At the HSEsol level, the (11-20) surface of MgCdSe2 (space group R-3m) (7.9 Å film) shows a calculated smallest direct gap of 1.355 eV.
According to DFT (PBEsol), monoclinic RuSbAs (space group No. 14) has a formation energy of -0.32 eV/atom.
According to HSE06 hybrid DFT, ZrIrCoZn (space group F-43m) has a calculated band gap of 0.00 eV.
At the r2SCAN+D3(BJ) level, a neutral Th vacancy in hexagonal ThPtIn (space group No. 189) (27-atom supercell, elemental reference states) shows a formation energy of 3.54 eV.
At the vdW-DF-cx level, monoclinic Rb<sub>4</sub>ZnCdPbSn (space group No. 8) shows an energy of mixing from Rb4Zn2PbSn and Rb4Cd2PbSn in the Amm2 structure of 2.588 meV/atom.
According to r2SCAN+rVV10, a neutral N vacancy in Fe7GaN2 (space group Fm-3m) (40-atom cell) has a density of states within about 0.4 eV of the Fermi level of 0.684 states/eV per atom, a spin polarisation near the Fermi level of -64.02 % and a largest spin moment on one atom of 3.109 μB.
According to DFT-LDA, a Cl substitutional on Br in orthorhombic SrCoO<sub>2</sub>Br (space group No. 63) (site fraction 1/6) (remark: doubtful: it includes the strain energy of another functional's geometry) has a substitution energy of -0.50 eV.
In the lab, CoFePtNi (alloy, Fm-3m) shows a saturation moment per atom of 1.452 μB (50 K, isothermal magnetization). According to HSE06 hybrid DFT, CoFePtNi (space group P2/m) has a net magnetic moment of 1.60 μB/atom.
At the r2SCAN+D3(BJ) level, Bi₂SSeTe (space group Pm) shows a hole mass (harmonic mean over directions) of 0.277 m_e.
At the PET-OMat-S (machine-learned potential) level, a (001)-oriented monoclinic Au<sub>6</sub>In<sub>3</sub>Sb<sub>2</sub> surface (space group No. 14) (slab thickness = 4.9 Å) (remark: doubtful: the cells may differ in a second way, such as a distortion that only some of them made, so their differences needn't come from the stated change) shows a surface energy of 0.40 J/m2.
According to HISS, Bi substituting for Ta (site 3 of 3) in Ta3Nb4N7 (space group P3m1) (16.7% Bi) has a calculated gap between filled and empty levels of 0.000 eV.
At the DD-r2SCANH level, tetragonal BiSeO (space group No. 139) shows a calculated widest gap near the Fermi level of 1.072 eV and a calculated gap between filled and empty levels of 1.072 eV.